DFT results

Calculations on BiSF (P6₃mc) with PET-MAD-S 1.6+D3(BJ) (machine-learned potential) yield a c44 of 14.71 GPa and a ν_VRH of 0.326. Calculations on MnNiSb₂ (P-3m1) with PET-OMat-S (machine-learned potential) (remark: not the ground state) yield a c44 of 56.48 GPa, a ν_VRH of 0.243, a v_L (polycrystal) of 3.894 km s⁻¹, a polycrystalline shear wave velocity of 2.270 km s⁻¹ and a Debye temperature (elastic) of 282.0 K. With Stillinger-Weber (force field), we obtain for Cd6ZnS2Se5 (R3m) a c44 of 29.31 GPa, a ν_VRH of 0.258, a v_L (polycrystal) of 4.320 km s⁻¹, a polycrystalline shear wave velocity of 2.466 km s⁻¹ and a Debye temperature (elastic) of 275.1 K. With EAM (force field), we obtain for Ti4FeCu3 (P4/mmm) a c44 of 86.68 GPa and a ν_VRH of 0.348. Calculations on ordered Mn₂HgS₂.₅Se₀.₅ (P3m1) with PET-OMat-S (machine-learned potential) yield a c44 of 14.67 GPa, a ν_VRH of 0.366, a v_L (polycrystal) of 3.950 km s⁻¹, a polycrystalline shear wave velocity of 1.814 km s⁻¹ and a Debye temperature (elastic) of 209.6 K. Calculations on MnAgF₆ (R-3) with SevenNet-l3i5 (machine-learned potential) yield a c44 of 12.52 GPa, a ν_VRH of 0.286, a v_L (polycrystal) of 3.040 km s⁻¹, a polycrystalline shear wave velocity of 1.664 km s⁻¹ and a Debye temperature (elastic) of 228.3 K. Calculations on Hf4CuAl (P4/mmm) with PET-OMat-S (machine-learned potential) yield a c44 of 86.43 GPa, a ν_VRH of 0.310, a v_L (polycrystal) of 3.881 km s⁻¹, a polycrystalline shear wave velocity of 2.035 km s⁻¹ and a Debye temperature (elastic) of 251.8 K. With PET-MAD-S 1.6 (machine-learned potential), we obtain for Na2CdSiS4 (I-42m) a c44 of 3.55 GPa and a ν_VRH of 0.401. With hybrid DFT (HSE06), we obtain for IrRh₆Cd (P4/mmm) a c44 of 154.5 GPa, a ν_VRH of 0.269, a v_L (polycrystal) of 5.701 km s⁻¹, a polycrystalline shear wave velocity of 3.205 km s⁻¹ and a Debye temperature (elastic) of 438.6 K. Calculations on K₅CoSeO₂ (P4/mmm) with MACE-MPA-0 (machine-learned potential) yield a c44 of 4.18 GPa, a ν_VRH of 0.314, a v_L (polycrystal) of 3.611 km s⁻¹, a polycrystalline shear wave velocity of 1.881 km s⁻¹ and a Debye temperature (elastic) of 206.7 K. Calculations on V₂PdAuNi₈ (P-4m2) with MACE-MPA-0 (machine-learned potential) yield a c44 of 99.95 GPa, a ν_VRH of 0.315, a v_L (polycrystal) of 5.806 km s⁻¹, a polycrystalline shear wave velocity of 3.016 km s⁻¹ and a Debye temperature (elastic) of 434.8 K. In experiments on Gd2O3 (C2/m), the Debye temperature is 362 K (polycrystal, from elastic constants, sonic resonance). In experiments on Gd2O3 (cubic, Ia-3), the Poisson's ratio is 0.276 (293 K). Calculations on Gd₂O₃ (P6₃/mmc) with DFT (r2SCAN) yield a c44 of 58.09 GPa, a largest on-site spin moment of 6.747 μB, a ν_VRH of 0.324, a v_L (polycrystal) of 5.289 km s⁻¹, a polycrystalline shear wave velocity of 2.697 km s⁻¹ and a Debye temperature (elastic) of 356.9 K.